PBEsol predicts that an atomically thin sheet of InCuTe2 (remark: doubtful: it includes the strain energy of another functional's geometry) has a ΔEf of 0.0 eV per atom. PBE gives tetragonal Co3Rh3Ti2 (P-4m2) (remark: doubtful) a total magnetic moment per atom of 0.2 μB/atom. PET-OMat-S (machine-learned potential) gives trigonal ordered In0.25Al0.75N (P3m1) a lowest zone-center optical phonon frequency (negative if imaginary) of 98.86 cm^-1. GFN1-xTB (tight binding) gives B20 CoSi (+1.6% biaxial strain in the (111) plane) a strain energy of 4.832 meV atom⁻¹ and a half-trace of the in-plane stress tensor (compression negative) of 3.974 GPa. PBEsol gives tetragonal In7YN8 (P4/mmm) (on the lattice of YSc7N8) a ⟨dNN⟩ of 2.241 Å and an average distance from the In site to its 6 nearest neighbors of 2.262 Å. PBE predicts that tetragonal rutile VO2 (-2.4% uniaxial strain along [001]) has a density of states within about 0.2 eV of the Fermi energy of 0.515 states/eV per atom, a spin polarisation near the Fermi level of 85.15 %, a max. atomic spin moment ms of 1.027 μ_B, a strain energy of 7.013 meV atom⁻¹ and a uniaxial stress (+ tensile, − compressive) of -9.125 GPa. LDA predicts that MgSnS2 (P4/mmm) (on the lattice of MgSnSe2) has a density of states within about 0.2 eV of the Fermi energy of 0.050 states/eV per atom. HSEsol gives tetragonal TiZr2O6 (I4/mmm) a calculated band gap of 2.8 eV. PET-OMAD-S (machine-learned potential) gives trigonal Ti3SnC2Ge2 (P3m1) a ΔEf of 0.2 eV per atom. PBE+D3(BJ) predicts that monoclinic Nb2O5 (P21/m) has a mean atomic volume of 13 A^3/atom. Measurements on Nb2O5 (C2/c) find a volume of 11.91 Å³/atom (diffraction). SevenNet-0 (machine-learned potential) predicts that tetragonal Zn3Mn (P4/mmm) (+0.8% biaxial strain in the (001) plane) has a mean atomic volume of 14 A^3/atom. As measured, unstrained Zn3Mn (Pm-3m) has a volume of 14.38 Å³/atom (diffraction). PBEsol predicts that an atomically thin sheet of ordered W0.5Mo0.5S2 (+0.75% biaxial strain in its plane) has a valence band maximum below the vacuum level of 5.9 eV. GW (G0W0@PBEsol) predicts that wurtzite MgS (P63mc) has a calculated band gap of 5.1 eV. MACE-MPA-0 (machine-learned potential) predicts that hexagonal Co6WTa (P-6m2) (-3.6% biaxial strain in the (11-20) plane, other dimensions held) has a strain energy of 61.76 meV atom⁻¹ and a half-trace of the in-plane stress tensor (compression negative) of -25.39 GPa. HSE06@PBE gives trigonal ordered Ga0.875In0.125P (P3m1) a calculated band gap of 1.7 eV. PBEsol gives wurtz-stannite SnCdLi2S4 (+2.4% biaxial strain in the (001) plane) a maximum first-shell bond length around lithium of 2.492 Å and a lattice strain Δd/d0 of the (001) planes of -1.790 %. PBEsol gives Ba2TiZrO6 (Fm-3m) a calculated direct gap Eg,dir of 2.303 eV. PBE predicts that hexagonal Au2Ba (P6/mmm) has a ⟨vF⟩ of 6.946 10⁵ m/s. GFN1-xTB (tight binding) predicts that hexagonal LiC6 (P6/mmm) (+3% biaxial strain in the (0001) plane) has a lowest zone-center optical phonon frequency (negative if imaginary) of 191.4 cm^-1. PBE gives trigonal NbSiC2 (P3m1) (P3m1 order with 12% unlike pairs) a density ρ of 4.878 g cm⁻³, a ⟨dNN⟩ of 1.975 Å, a length of lattice vector a of 3.227 Å and a c-axis length of 21.89 Å. r2SCAN predicts that cubic Os2Sc2O7 (Fd-3m) has a calculated band gap of 0.0 eV. PBEsol gives tetragonal Cd3F2Br4 (I4/mmm) a mean atomic volume of 30 A^3/atom. PBE predicts that rhombohedral ordered LiTa0.5Nb0.5O3 (R-3) (+2.4% uniaxial strain along [1-100]) has a ⟨ε⊥⟩ of -0.505 %. r2SCAN gives Chevrel-phase Mo6BaS8 (-0.5% biaxial strain in the (0001) plane) a length of lattice vector a of 9.321 Å, a c-axis length of 11.87 Å, a density ρ of 5.408 g cm⁻³, a ⟨dNN⟩ of 2.456 Å, a shortest Ba–neighbor distance in the first coordination shell of 3.000 Å and a maximum first-shell bond length around barium of 3.232 Å. Measurements on unstrained Mo6BaS8 (R-3) find a = 9.277, c = 11.793 Å (177 K, diffraction). r²SCAN+rVV10 predicts that trigonal ZrSSe (P3m1) has a calculated band gap of 0.6 eV. Experimentally, ZrSSe (alloy, P-3m1) has a band gap of 1.32 eV (optical absorption). PBE gives Li2GaAlO4 (C2221) (+1% biaxial strain in the (001) plane) a maximum first-shell bond length around lithium of 2.077 Å and a lattice strain Δd/d0 of the (001) planes of -0.775 %. CHGNet 0.3.0 (machine-learned potential) predicts that orthorhombic Co2SrO3 (Cmmm) (+1.6% biaxial strain in the (010) plane, other dimensions held) (remark: doubtful: it relaxed to a cell whose proportions differ from the given one's by over 8%) has a strain energy of 2.083 meV atom⁻¹ and a half-trace of the in-plane stress tensor (compression negative) of 1.241 GPa. PBEsol gives trigonal ordered InSb0.25As0.75 (P3m1) (+1.6% biaxial strain in the (0001) plane, other dimensions held) a strain energy of 5.428 meV atom⁻¹ and a half-trace of the in-plane stress tensor (compression negative) of 1.783 GPa. PBE gives monoclinic Mo3ZrN4 (P2/m) a mean atomic volume of 11 A^3/atom. PBEsol predicts that orthorhombic Ga3P2As (Imm2) (on the lattice of In3P2As) has a K0 of 21 GPa. PBE0 gives GaB3P4 (Cm) a calculated band gap of 1.9 eV. PBEsol gives CoNiAsI (P3m1) (on the lattice of CoNiPI) a density of states within about 0.2 eV of the Fermi energy of 0.923 states/eV per atom and a ⟨vF⟩ of 2.991 10⁵ m/s.